C2FKO6Pb2 (space group #194) by DFT-LDA -> volume per atom 13.2 Å^3/atom [observed: volume = 14.12 Å³/atom (296 K, diffraction)]
Ga3GeIrScSnY2 (space group #6) by r2SCAN meta-GGA -> volume per atom 19.9 Å^3/atom